DFT results

CHGNet 0.3.0 (machine-learned potential) gives Ga$_2$MoO$_6$ (#136) a V/N of 11 Å³ per atom. PET-OMat-S (machine-learned potential) gives ordered Hf$_{0.5}$Zr$_{0.5}$O$_2$ (#7) (under uniaxial strain of +0.75% in the [001] direction) a V/N of 12 Å³ per atom. GGA-PBEsol predicts that PtNi$_6$ (#12) (ferromagnetic) has a V/N of 11 Å³ per atom. SevenNet-l3i5 (machine-learned potential) predicts that Ba$_2$SrTi$_3$O$_9$ (#65) (biaxial ε$_∥$ = +1%, (001) plane) has a V/N of 13 Å³ per atom. r²SCAN predicts that InB$_2$N$_3$ (#36) (biaxial ε$_∥$ = -1.5%, (100) plane) has a V/N of 8 Å³ per atom. PET-OMAD-S (machine-learned potential) gives TaNbN (#156) a V/N of 13 Å³ per atom. As measured, HgY (Pm-3m) has a volume of 24.92 Å³/atom (diffraction). PET-OMAD-S (machine-learned potential) gives HgY (#221) a V/N of 25 Å³ per atom. GGA-PBEsol predicts that ordered Ga$_{0.5}$Al$_{0.5}$N (#156) has a V/N of 11 Å³ per atom. GGA-PBE predicts that PtRhCo$_2$ (#166) has a V/N of 13 Å³ per atom. GGA-PBE predicts that PdNi$_6$AgIn$_4$ (#25) (biaxial ε$_∥$ = +1.5%, (001) plane) has a V/N of 17 Å³ per atom. GGA-PBEsol gives ordered Ga$_{0.75}$Al$_{0.25}$As (#6) (biaxial ε$_∥$ = -2%, (001) plane) a V/N of 22 Å³ per atom. Measurements on Ba2ZrO4 (I4/mmm) find a volume of 17.16 Å³/atom (diffraction). rigid-ion Morse (force field) predicts that Ruddlesden-Popper Ba2ZrO4 (I4/mmm) has a V/N of 17 Å³ per atom. Measurements on unstrained Li3N (P6/mmm) find a volume of 11.36 Å³/atom (diffraction). GGA-PBEsol predicts that Li3N (P6/mmm) (-0.5% uniaxial strain along [0001]) has a V/N of 11 Å³ per atom. Experimentally, unstrained Ba2ZnS3 (Pnma) has a volume of 26.74 Å³/atom (diffraction). GGA-PBE gives Ba$_2$ZnS$_3$ (#62) (biaxial ε$_∥$ = -0.5%, (001) plane) a V/N of 27 Å³ per atom. MACE-MPA-0 (machine-learned potential) gives VTaNbC$_3$ (#156) a V/N of 11 Å³ per atom. PW91 gives ordered Mg$_{0.25}$Zn$_{0.75}$O (#8) (biaxial ε$_∥$ = +3%, (001) plane) a V/N of 13 Å³ per atom.